Calculated properties

1. xenotime YPO4 (I41/amd): revPBE+D3 a-axis length 6.904 angstrom, unit-cell parameter c 6.052 angstrom; vs measured: a = 6.89, c = 6.04 Å (xenotime)
2. rock-salt caesium fluoride: r2SCAN+D4 a-axis length 5.996 angstrom; vs measured: a = 6.02 Å (NaCl structure, 293 K)
3. RuB2-type osmium diboride: optB86b-vdW a-axis length 2.879 angstrom, unit cell dimension b 4.692 angstrom, unit-cell parameter c 4.089 angstrom; vs measured: a = 4.686, b = 2.873, c = 4.078 Å (orthorhombic OsB2 type, 300 K, Pmmn setting, powder XRD, on the paper's own axes)
4. EuIr2Si2 (I4/mmm): PBE+D3 a-axis length 4.076 angstrom, unit-cell parameter c 10.038 angstrom; vs measured: a = 4.084, c = 10.111 Å (300 K, synchrotron powder diffraction)
5. monoclinic Ag3VO4 (silver orthovanadate) (#15): PBE+U a-axis length 10.504 angstrom, unit cell dimension b 5.132 angstrom, unit-cell parameter c 10.206 angstrom, angle between the a and c axes 116.43 deg; vs measured: a = 10.176, b = 4.978, c = 10.214 Å (single crystal, 100 K, single-crystal X-ray diffraction, on the paper's own axes)
6. santarosaite (copper(II) metaborate): revPBE+D3 a-axis length 11.555 angstrom, unit-cell parameter c 5.656 angstrom; vs measured: a = 11.497, c = 5.629 Å (single crystal, 298 K, single-crystal X-ray diffraction)
7. NaSmP2S6 (P21/c): rev-vdW-DF2 a-axis length 11.584 angstrom, unit cell dimension b 7.309 angstrom, unit-cell parameter c 11.032 angstrom, angle between the a and c axes 111.57 deg
8. ilmenite nickel titanium trioxide (#148): BLYP a-axis length 5.107 angstrom, unit-cell parameter c 14.040 angstrom; vs measured: a = 5.028, c = 13.812 Å (powder, X-ray diffraction)
9. monoclinic In6S7 (hexaindium heptasulfide) (#11): HSEsol a-axis length 9.047 angstrom, unit cell dimension b 3.864 angstrom, unit-cell parameter c 17.132 angstrom, angle between the a and c axes 101.85 deg; vs measured: a = 9.088 Å (on the paper's own axes)
10. orthorhombic Pd2Ga (#62): BLYP a-axis length 5.915 angstrom, unit cell dimension b 4.093 angstrom, unit-cell parameter c 8.003 angstrom; vs measured: a = 5.493, b = 4.064, c = 7.814 Å (diffraction, on the paper's own axes)
11. B2 titanium nickelide: LDA a-axis length 2.938 angstrom; vs measured: a = 3.01 Å (A2, probably ordered as B2 type)
12. α′-digallium trisulfide (#9): LDA a-axis length 10.929 angstrom, unit cell dimension b 6.293 angstrom, unit-cell parameter c 6.935 angstrom, angle between the a and c axes 121.04 deg; vs measured: a = 11.121, b = 6.409, c = 7.012 Å (powder, synchrotron X-ray diffraction, on the paper's own axes)